Computed values

When tetragonal AlMn2Si3Sn3 in I4/mmm, #139 is calculated with r²SCAN, the incompressibility is 83 GPa.

When CrWO3 in R-3 is calculated with r2SCAN+U, the incompressibility is 211 GPa.

When tetragonal HfNbSc2Si2 in P-4m2, #115 is calculated with r²SCAN, the incompressibility is 113 GPa.

When cubic Mn3Te4 in P-43m, #215 is calculated with r²SCAN, the incompressibility is 16 GPa.

We ran r2SCAN+U on trigonal Li2O2V in P-3m1, #164 and found that its incompressibility is 123 GPa.

We ran r2SCAN+rVV10 on Na2TeI6 in P312 and found that its incompressibility is 8 GPa.

When chalcopyrite CuInSe2 is calculated with r2SCAN+rVV10, the incompressibility is 65 GPa. Experiment gives it a bulk modulus of 72 GPa (X-ray diffraction in a diamond anvil cell).

We ran r²SCAN on rhombohedral F3Ga and found that its incompressibility is 43 GPa. Measurements on it find a bulk modulus of 28 GPa (powder, angle-dispersive X-ray diffraction up to 10 GPa).

When hexagonal BaNbO6RuSr in P63/mmc, #194 is calculated with r²SCAN, the incompressibility is 164 GPa.

We ran r2SCAN+U on tetragonal O9SrV4 in P4/n, #85 and found that its incompressibility is 55 GPa.

When rhombohedral Hg3P2 in R-3m, #166 is calculated with r2SCAN+rVV10, the incompressibility is 22 GPa.

We ran r²SCAN on cubic B4CO6Si in F-43m, #216 and found that its incompressibility is 295 GPa.

When Al2GeO5 in C2/c is calculated with r²SCAN, the incompressibility is 236 GPa.

When FeOsO4 in P2/c is calculated with r2SCAN+U, the incompressibility is 215 GPa.

When orthorhombic IrReTi2 in Cmcm, #63 is calculated with r²SCAN, the incompressibility is 250 GPa.

When rhombohedral Li2O6SiTe in R3, #146 is calculated with r²SCAN, the incompressibility is 101 GPa.